| Crystal | Symmetry | System | Theory | Remark | Magnetic moment per atom [Bohr magnetons per atom] | experiment |
|---|---|---|---|---|---|---|
| Cr4TiCN4 | P3m1, trigonal | - | r²SCAN | - | 0.29 | - |
| CrFeNiCu | P4mm | - | PW91 | - | 0.75 | - |
| hcp nickel | - | - | LDA | - | 0.58 | Ni (fcc, Fm-3m): saturation moment per atom 0.604 μB (0 K) |
| iron nickel boride Fe7NiB4 | Amm2, orthorhombic | at 10 GPa | GGA-PBE | - | 1.04 | - |
| Fe-Pt-Ni compound FePt2Ni | P4/mmm, tetragonal | at 1.5 GPa | GGA-PBE | - | 1.19 | - |
| Fe2Ni | Fm-3m | - | LDA | - | 2.06 | - |
| vanadium tin sulfide VSn2S6 | P-3m1, trigonal | +2% biaxial strain in the (0001) plane | r2SCAN+D3(BJ) | - | 0.11 | - |
| Ca2NiO3F | P4/nmm | - | PBE+U | - | 0.14 | - |
| iron palladium | R-3m, rhombohedral | - | LDA | - | 1.61 | FePd (alloy, Fm-3m): saturation moment per atom 1.685 μB (magnetic induction) |
| ordered Sr0.5Ca0.5RuO3 | I-42m, tetragonal | -1.5% uniaxial strain along [110] | GGA-PBEsol | - | 0.32 | - |
| potassium iron bismuth arsenide KFe2BiAs | I4mm, tetragonal | - | r²SCAN | - | 0.84 | - |
| FeCo2CSn | P4/mmm, tetragonal | - | revTPSS | - | 0.55 | - |
| iron nickel boride FeNiB2 | Amm2, orthorhombic | +2% uniaxial strain along [010] | r²SCAN | - | 0.36 | - |
| lithium barium ruthenium oxide LiBa3Ru2O9 | P63/mmc, hexagonal | - | GGA-PBE | not the ground state; doubtful | 0.33 | - |
| inverse Heusler Mn2CoAl | F-43m, cubic | +2.4% biaxial strain in the (001) plane, other dimensions held | GGA-PBE | doubtful | 0.50 | Mn2CoAl (F-43m): net moment 0.482 μB/atom (on a polycrystal) |
| Ti-Ta-Co compound TiTaCo6 | P4/mmm, tetragonal | - | GGA-PBE | - | 0.53 | - |
| Zr3Co3Ge2Si | P-62m | - | GGA-PBEsol | doubtful | 0.08 | - |
| β-cobalt | - | spins ferromagnetic | GGA-PBEsol | - | 1.67 | Co (fcc, Fm-3m): saturation moment per atom 1.8 μB |
| strontium titanium oxide SrTiO2 | R3m, rhombohedral | - | vdW-DF-C09 | - | 0.24 | - |
| niobium chromium nitride NbCrN2 | P4/mmm, tetragonal | -3% uniaxial strain along [100] | HSE | - | 0.60 | - |
| PbMoS4 | Cmmm | - | GGA-PBEsol | - | 0.06 | - |
| TaReSe3Te | P3m1, trigonal | - | rVV10 | - | 0.05 | - |
| Fe2CoNi | I-4m2 | -2.4% uniaxial strain along [110] | GGA-PBEsol | - | 1.80 | - |
| L21 VFe2Sn | - | - | r²SCAN | not the ground state; doubtful | 0.80 | - |